Simulation summary

At the r2SCAN+D3(BJ) level, PtTiNb2S8 in P3m1, no. 156 (under biaxial strain of +2.4% in the (0001) plane) (remark: without LO-TO splitting) shows a highest zone-center phonon of 383 cm-1. According to DFT-PBEsol, Ta3Nb4 in I4/mmm, no. 139 (remark: without LO-TO splitting) has a highest zone-center phonon of 208 cm-1. According to DFT-PBEsol, Ti2NbSi2 in P4/mbm, no. 127 (+1.5% axial strain in the [110] direction) (remark: without LO-TO splitting) has a highest zone-center phonon of 473 cm-1. According to DFT-PBEsol, wurtzite AlN in P63mc, no. 186 (strained +1.12% in shear between [0001] and [11-20]) (remark: without LO-TO splitting) has a highest zone-center phonon of 715 cm-1. When AlN (F-43m) is measured, the highest zone-centre phonon is 646 cm⁻¹ (film, infrared spectroscopic ellipsometry). According to GFN1-xTB (tight binding), epsilon-TiO (biaxially strained by -2.4% in the (10-10) plane, cell otherwise fixed) (remark: without LO-TO splitting) has a highest zone-center phonon of 514 cm-1. According to DFT (r2SCAN), ZnAl4As4S in R3m, no. 160 (under biaxial strain of +0.8% in the (0001) plane) (remark: without LO-TO splitting) has a highest zone-center phonon of 450 cm-1. At the DFT (r2SCAN) level, chalcopyrite ZnGeSb2 in I-42d, no. 122 (biaxially strained by +3% in the (001) plane, cell otherwise fixed) (remark: without LO-TO splitting) shows a highest zone-center phonon of 210 cm-1. According to DFT (r2SCAN), AgSbSe in C2/m, no. 12 (remark: without LO-TO splitting) has a highest zone-center phonon of 188 cm-1.